Simulation summary

## K₄CdBi₂ in R3̄m, (112̄0) face, 6.1 Å film
PET-MAD-S 1.6 (machine-learned potential) results
surface energy γ: 0.24 J/m^2

## Ti₃Zn₂N in P4₁32
vdW-DF3-opt2 results
remark: doubtful: it includes the strain energy of another functional's geometry
ΔH_f: -0.84 eV/atom

## Ta₃Nb₄Mn in P4/mmm, (1 1 0) face, 9.1 Å film
HSE06 results
remark: doubtful: the cells may be in different spin or electronic states, so their differences needn't come from the stated change
density of electronic states g(E) within roughly 0.2 eV on either side of the Fermi level: 0.795 states/eV per atom

## In₂Ga₄PAs₅ in Cm, aluminum replacing indium (Al_In) (next to 2 As and 2 P), 1 in 6
r²SCAN+SOC results
remark: doubtful: it includes the strain energy of another functional's geometry
substitutional energy: -0.56 eV

## NaAg2TlSe2 in P-3m1, (11-20) surface, 11.1 Å film
MS1 results
ionization potential (IP): 4.52 eV

## Sc₅PSe₄ in I4/m, chlorine replacing selenium (Cl_Se), 1 in 12
r2SCAN results
density of electronic states g(E) within roughly 0.4 eV on either side of the Fermi level: 0.476 states/eV per atom

## Sm₂OS₂ in P2₁/c
PBEsol results
cell length a: 8.297 Å
lattice constant b: 6.990 Å
unit-cell edge length c: 6.866 Å
volumetric mass density: 6.422 g/cm³
average nearest-neighbor distance: 2.477 Å
β (conventional cell): 98.44 °

## CaAg₂Zn₂ in I4/mmm, (1 0 0) face, 8.3 Å film
r2SCAN results
average nearest-neighbor distance: 2.667 Å
height difference between the highest and lowest nuclei in the film: 6.567 Å
shortest nearest-neighbor distance: 2.399 Å

## Ba₅Nb₄O₁₅ in P3̄m1, nickel replacing niobium (Ni_Nb) (3-fold site), 1 in 4
LDA+U results
net magnetic moment of the simulation cell (spin only): 1 Bohr magnetons
maximum local spin moment: 0.332 Bohr magnetons

## Nb₂PdSi₂ in P4/mbm, (1 0 1) face, 12.7 Å film
r2SCAN results
work function Φ: 3.90 eV

## Ta4Nb4Mo in I4/mmm, (100) surface, 9.8 Å film
r2SCAN results
surface energy γ: 2.66 J/m^2

## Hf2CSe in R3m, (11-20) surface, 5.1 Å film
HSE06 results
computed energy gap: 0.17 eV

## CuSe₂Cl in P2₁/c, isolated sheet, 2 layers
HSE06+D3(BJ) results
ionization potential (IP): 6.38 eV

## ZrNb₃CN₃ in P3m1, oxygen replacing nitrogen (O_N) (site 1 of 3), 1 in 12
MS-B86bl results
remark: doubtful: it includes the strain energy of another functional's geometry
substitutional energy: -1.28 eV

## Ba₂AlSiP in P2₁/m, (0 1 0) face, 17.3 Å film
LDA results
ionization potential (IP): 3.14 eV

## Cr3Si-type Nb₃Sb
PBEsol results
volume: 17.9 Å^3/atom
experiment: volume = 18.19 Å³/atom (diffraction)

## HfZr₂S₆, tantalum replacing hafnium (Ta_Hf) in a sheet, 1 in 4
HSE06 results
EA: 5.12 eV

## Zr5P2S4 in R-3m, neutral Zr vacancy (site 3 of 3), 33-atom cell, from the pure elements
rVV10 results
formation enthalpy: 4.86 eV

## FeCo3N in R-3m
r2SCAN results
density of electronic states g(E) within roughly 0.4 eV on either side of the Fermi level: 0.621 states/eV per atom
spin polarization near E_F: -77.38 %
maximum local spin moment: 3.245 Bohr magnetons

## LaPtPdAl2 in P4/nmm, neutral Al-on-Pt antisite, 30-atom cell
r2SCAN results
average displacement of first-nearest-neighbor atoms away from the defect site: 0.101 Å
largest host-atom relaxation distance: 0.195 Å

## Y₅Ag in P4/mmm, (1 1 0) face, 5.0 Å film
PBEsol results
computed energy gap: 0.00 eV

## Sr2GeAsSb in P-1, Ga substituting for Ge, 1 in 6
PET-MAD-S 1.6 (machine-learned potential) results
substitutional energy: -0.40 eV

## Co₃Pd in P6₃/mmc, (101̄0) face, 8.9 Å film
r2SCAN results
work function Φ: 4.74 eV

## CaLa₄Te₅ in I4/mmm, (1 0 0) face, 9.0 Å film
PET-MAD-S 1.6 (machine-learned potential) results
surface energy γ: 0.81 J/m^2

## K₂NaGaAs₂, (010) surface slab, about 7 Å thick, with Rb for the outermost K
r2SCAN results
EA: 0.98 eV

## Ba2Ni2Si3Ge in Pm
HSE06 results
computed energy gap: 0.00 eV

## Ru6GeSi5 in Pmmm
TPSS results
density of electronic states g(E) within roughly 0.4 eV on either side of the Fermi level: 0.168 states/eV per atom

## Pb₄SnSe₅ in R3̄m
HSE06 results
computed maximum gap around the Fermi energy: 0.524 eV
computed E_gap (HOMO-LUMO): 0.524 eV

## δ-Pd₂Al₃, tungsten replacing aluminum (W_Al) (6-fold site), 2.38% W
r2SCAN results
cell length a: 4.224 Å
unit-cell edge length c: 5.165 Å
mean dopant-site bond length (CN = 6): 2.601 Å
relative change in volume per atom: 0.424 %

## ordered Zr₀.₅Ti₀.₅Se₂ in P2/m, gallium replacing titanium (Ga_Ti), 1 in 4
HSE06 results
remark: doubtful: it includes the strain energy of another functional's geometry
substitutional energy: 3.54 eV

## ScRuGa₃ in Pm3̄m, cadmium replacing gallium (Cd_Ga) (14-fold site), 1 in 18
r2SCAN results
cell length a: 6.231 Å
mean dopant-site bond length (CN = 14): 3.106 Å
relative change in volume per atom: 0.720 %

## ZrPtGa₂ in Pnma, (0 0 1) face, 9.8 Å film
HSE12 results
work function Φ: 4.08 eV